- ordered Cd₀.₅Zn₀.₅O (R3m), at 4 GPa: DFT (PBE) (remark: doubtful: so small a gap may close between the k-points) calculated bandgap energy 0.03 eV
- ordered ZnS₀.₅Se₀.₅ (P4̄m2), -1.6% biaxial strain in the (001) plane: HSE06@PBE calculated bandgap energy 2.74 eV
- thallium chloride (Cmcm), +1% biaxial strain in the (100) plane, other dimensions held: DFT (PBE) calculated bandgap energy 2.31 eV [experimental value: unstrained TlCl (CsCl structure, Pm-3m): band gap 3.25 eV (4.2 K, indirect, X6+ to R6-)]
- ordered Zr₀.₅Ti₀.₅Cl₃ (P3̄1m): DFT-LDA calculated bandgap energy 0.00 eV
- Ni₂SSc₂Sn (R3m), +2% biaxial strain in the (0001) plane: DFT-LDA calculated bandgap energy 0.00 eV
- hexagonal La2O3 (P-3m1), +4.5% shear strain between [1-100] and [11-20]: PBE0@PBE calculated bandgap energy 6.36 eV [experimental value: unstrained La2O3 (P-3m1): band gap 5.4 eV (single crystal, optical absorption edge)]
- Li2CuSb (F-43m), +2% biaxial strain in the (001) plane: GW (G0W0@LDA) calculated bandgap energy 0.61 eV
- Mo₃S₄Se₄Sn (Pmm2): DFT-LDA calculated bandgap energy 0.00 eV
- Ge₂N₈Si₃Sn (Pm), +2% uniaxial strain along [001], other dimensions held: PBE+D3(BJ) calculated bandgap energy 2.43 eV
- fluorite-type platinum dialuminide: PW91 calculated bandgap energy 0.00 eV [experimental value: band gap 0 eV (a metal, no gap)]
- B20 osmium monosilicide: DFT (PBE) calculated bandgap energy 0.50 eV [experimental value: band gap 0.34 eV (direct)]
- cadmium sulfide (R3m): PBE+D3(BJ) calculated bandgap energy 1.32 eV [experimental value: CdS (greenockite, P63mc): band gap 2.4 eV]
- ordered Ti₀.₅Zr₀.₅O₂ (P4̄m2), on the lattice of HfZrO4: DFT (PBEsol) calculated bandgap energy 2.01 eV [experimental value: unstrained Ti0.5Zr0.5O2 (alloy, Pbcn): band gap 3.65 eV (diffuse reflectance at room temperature)]
- ordered Hf₀.₅Zr₀.₅O₂ (Cmmm), +1.6% uniaxial strain along [001]: WC calculated bandgap energy 3.66 eV
- Al₂GaInP₄ (R3m), +0.75% biaxial strain in the (10-10) plane: PBE+D3 calculated bandgap energy 1.19 eV
- L12 LaPd3 (Pm-3m): r2SCAN meta-GGA calculated bandgap energy 0.00 eV [experimental value: band gap 0 eV (a metal, no gap)]